First-principles data

[PBEsol] trigonal Al2PSb in P3m1, #156, under biaxial strain of -4.5% in the (0001) plane: lattice constant a = 3.911 Å, lattice constant c = 6.940 Å, density = 3.734 g/cm³, mean distance to the nearest neighbour = 2.414 Å, shortest distance from Al to its first shell of neighbours = 2.365 Å, longest distance from Al to its first shell of neighbours = 2.646 Å
[r2SCAN] tetragonal Ge3Si in P-4m2, #115, +1.5% [001] uniaxial strain: lattice constant a = 3.951 Å, lattice constant c = 5.688 Å, density = 4.600 g/cm³, mean distance to the nearest neighbour = 2.425 Å, shortest distance from Si to its first shell of neighbours = 2.415 Å, longest distance from Si to its first shell of neighbours = 2.415 Å
[PBEsol] rhombohedral CaCN2 in R-3m, #166, under biaxial strain of -0.75% in the (0001) plane: lattice constant a = 3.629 Å, lattice constant c = 14.83 Å, density = 2.359 g/cm³, mean distance to the nearest neighbour = 1.534 Å, shortest distance from C to its first shell of neighbours = 1.234 Å, longest distance from C to its first shell of neighbours = 1.234 Å [lab value: unstrained CaCN2 (R-3m): a = 3.701, c = 14.714 Å (diffraction), density 2.292 g/cm³ (293 K)]
[r2SCAN] cristobalite-type BPO4 in I-4, +1% biaxial strain in the (001) plane: lattice constant a = 4.398 Å, lattice constant c = 6.624 Å, density = 2.742 g/cm³, mean distance to the nearest neighbour = 1.475 Å, shortest distance from O to its first shell of neighbours = 1.464 Å, strain normal to the (001) plane = -0.556 % [lab value: unstrained BPO4 (I-4): a = 4.33 Å (powder, X-ray diffraction), density 2.81 g/cm³]
[PBEsol] rock-salt BaS: lattice constant a = 6.331 Å, density = 4.434 g/cm³, mean distance to the nearest neighbour = 3.166 Å, shortest distance from Ba to its first shell of neighbours = 3.166 Å, longest distance from Ba to its first shell of neighbours = 3.166 Å [lab value: a = 6.39 Å (rock salt), density 4.25 g/cm³ (given as specific gravity)]
[PBEsol] 2H-ZnS: lattice constant a = 3.783 Å, lattice constant c = 6.211 Å, density = 4.203 g/cm³, mean distance to the nearest neighbour = 2.320 Å [lab value: a = 3.814, c = 6.258 Å (wurtzite, metastable phase, stable above 1020 C), density 4.09 g/cm³ (wurtzite 2H, X-ray density)]
[PBEsol] KLaS2 in R-3m, +4.5% biaxial strain in the (0001) plane: lattice constant a = 4.433 Å, lattice constant c = 20.86 Å, density = 3.397 g/cm³, mean distance to the nearest neighbour = 3.015 Å, shortest distance from K to its first shell of neighbours = 3.286 Å, longest distance from K to its first shell of neighbours = 3.286 Å [lab value: unstrained KLaS2 (R-3m): a = 4.265 Å (X-ray diffraction)]
[PBEsol] WMoSi4 in P4/mmm: lattice constant a = 3.199 Å, lattice constant c = 7.820 Å, density = 8.139 g/cm³, mean distance to the nearest neighbour = 2.591 Å
[PBEsol] L10 TiGa in P4/mmm: lattice constant a = 2.780 Å, lattice constant c = 3.907 Å, density = 6.468 g/cm³, mean distance to the nearest neighbour = 2.771 Å
[r2SCAN] tetragonal hafnium zirconium nitride HfZrN2 in P4/nmm, #129: lattice constant a = 3.223 Å, lattice constant c = 9.109 Å, density = 10.45 g/cm³, mean distance to the nearest neighbour = 2.248 Å
[PBEsol] B4 MgSe, pressure: 4.5 GPa: lattice constant a = 4.121 Å, lattice constant c = 6.566 Å, density = 3.553 g/cm³, mean distance to the nearest neighbour = 2.501 Å, shortest distance from Se to its first shell of neighbours = 2.501 Å, longest distance from Se to its first shell of neighbours = 2.511 Å [lab value: MgSe (hexagonal, P63mc) at ambient pressure: a = 4.145, c = 6.723 Å; MgSe (rock salt, Fm-3m) at ambient pressure: density 4.21 g/cm³]
[r2SCAN] hexagonal aluminum boride AlB2 in P6/mmm, #191: lattice constant a = 2.995 Å, lattice constant c = 3.263 Å, density = 3.184 g/cm³, mean distance to the nearest neighbour = 1.945 Å [lab value: a = 3.005 Å (hexagonal), density 3.19 g/cm³ (hexagonal, X-ray)]